First-principles data

| formula | space group | system | theory | calculated band gap [eV] | expt. |
|---|---|---|---|---|---|
| Ge2SiN4 | R3m | - | GLLB-SC | 3.73 | - |
| lead titanate | #221 | in the PbSnO₃ lattice | r2SCAN | 1.99 | - |
| δ-HAlO₂ | #31 | - | r2SCAN | 6.94 | - |
| GeZrTi₂O₈ | #35 | - | GW (G0W0@PBEsol) | 3.19 | - |
| GaBNSb | R3m | on the lattice of AlBNSb | r2SCAN+rVV10 | 0.00 | - |
| ordered In₀.₇₅Al₀.₂₅As | #25 | - | HSE06+D3(BJ) | 0.68 | - |
| TiSiS₂ | #25 | +1.5% axial strain in the [100] direction | LDA | 0.00 | - |
| C15 ZrCo₂ | #227 | in the ZrCr₂ lattice | LDA | 0.00 | - |
| ordered Cd₀.₅Hg₀.₅S₀.₅Te₀.₅ | #156 | -0.5% equibiaxial strain in (0001) | WC | 0.00 | - |
| Pb2HfTiO6 | Pmm2 | +2.4% biaxial strain in the (100) plane | PBEsol | 2.29 | - |
| anti-Ruddlesden-Popper Sr4P2O | I4/mmm | - | PBEsol | 1.16 | - |
| PdCd₃ | #221 | - | r2SCAN+rVV10 | 0.00 | - |
| hafnium silicate | #65 | - | GW (G0W0@LDA) | 4.12 | HfSiO4 (amorphous): band gap 6.0 eV |
| InAlO₃ | #155 | +1.5% axial strain in the [0001] direction | HSE06@PBE | 4.15 | - |
| MgZn₂O₃ | #164 | - | GW (G0W0@PBE) | 3.11 | MgZn2O3 (alloy, P63mc): band gap 3.99 eV (film, optical transmission) |
| KF | Fm-3m | +3.6% biaxial strain in the (111) plane | GW (G0W0@PBEsol) | 9.29 | unstrained KF (rocksalt, Fm-3m): band gap 10.7 eV |
| CrFeO₃ | #161 | - | HSE06 | 3.13 | CrFeO3 (alloy, R-3c): band gap 1.67 eV (diffuse reflectance at room temperature) |
| LaIr3 | R-3m | +1.6% biaxial strain in the (0001) plane | optB88-vdW | 0.00 | unstrained LaIr3 (R-3m): band gap 0 eV (a metal, no gap) |
| Li₂RhGaO₄ | #164 | - | WC | 0.53 | - |
| MnFeNi₆ | #225 | -2.25% equibiaxial strain in (001) | r2SCAN | 0.00 | - |
| Si2N2O | Cmc21 | +2% uniaxial strain along [100], other dimensions held | PBE0@PBE | 7.11 | - |
| SnCdSe2 | - | sheet | HSE06@PBE | 2.09 | - |
| HfMoN2 | P-6m2 | +1% biaxial strain in the (0001) plane | PBEsol | 0.00 | - |
| Li₂GeTeO₆ | #146 | - | revTPSS | 1.93 | band gap 4.65 eV (powder, diffuse reflectance) |